## Ge7Se6Te (space group C2/m)
r2SCAN0 results
remark: doubtful
calculated band gap: 0.8 eV

## Ti3Ru4Ge4 (space group Immm)
DFT (PBEsol) results
calculated band gap: 0.0 eV

## Ni2TaZn (space group P4/mmm, No. 123)
r2SCAN meta-GGA results
calculated band gap: 0.0 eV

## AgCu7 (space group Fm-3m, No. 225)
DFT-LDA results
calculated band gap: 0.0 eV

## Co3RuNi4Si4 (space group P-1)
optB88-vdW results
calculated band gap: 0.0 eV

## CLaMn2Si2Y (space group Cm, No. 8)
HSE06 hybrid DFT results
calculated band gap: 0.0 eV

## CaTiSeO6 (space group P312)
HSE06 hybrid DFT results
calculated band gap: 3.7 eV

## Au2PdY4Zn (space group R-3m, No. 166), +1% uniaxial strain along [11-20]
HSE06 hybrid DFT results
calculated band gap: 0.0 eV

## NaAgGaAlO4 (space group C2)
HSE06 hybrid DFT results
calculated band gap: 2.8 eV

## Rh4Ni3PtGe4 (space group P-43m), at 3 GPa
r2SCAN meta-GGA results
calculated band gap: 0.0 eV

## Al7Ti3 (space group C2/m, No. 12), -3.6% biaxial strain in the (001) plane
WC results
calculated band gap: 0.0 eV

## C6H8Br4Hg2N2 (space group P-1), on the lattice of C6H8Cl4Hg2N2
HSE06+D3(BJ) results
calculated band gap: 3.5 eV

## GeIr (space group P21/c, No. 14)
r2SCAN+D3(BJ) results
calculated band gap: 0.0 eV
experiment: GeIr (Pnma): band gap 0 eV (a metal, no gap)

## BaHIS (space group P63mc, No. 186)
DD-PBE0 results
calculated band gap: 5.9 eV

## C4F2O2Tl (space group P-1, No. 2), +1.5% uniaxial strain along [010], other dimensions held
DFT (PBEsol) results
calculated band gap: 2.9 eV

## CGe5PbSi4Sn (space group R3, No. 146), +2.4% biaxial strain in the (0001) plane
HSE06 hybrid DFT results
calculated band gap: 0.0 eV

## ClF3K2Pd (space group Amm2, No. 38)
r2SCAN meta-GGA results
calculated band gap: 1.6 eV

## Zr4Pt4SnGeSi2 (space group Pm), +2.4% uniaxial strain along [001], other dimensions held
DFT (PBEsol) results
calculated band gap: 1.1 eV

## Co2FePd (space group P3m1, No. 156)
HSE06 hybrid DFT results
calculated band gap: 0.0 eV

## columbite-type CdNb2O6
HSE06 hybrid DFT results
calculated band gap: 5.2 eV

## AlPd8 (space group I4/mmm, No. 139), at 6 GPa
HSE06 hybrid DFT results
calculated band gap: 0.0 eV

## MoNbSe6W (space group Cm, No. 8), at 1 GPa
r2SCAN+D3(BJ) results
calculated band gap: 0.0 eV

## CGe6Sn5 (space group Pm, No. 6)
r2SCAN meta-GGA results
calculated band gap: 0.0 eV

## Co2Rh2NiAg (space group Amm2), on the lattice of Co2Cu2NiAg
PBEsol+DMFT results
calculated band gap: 0.0 eV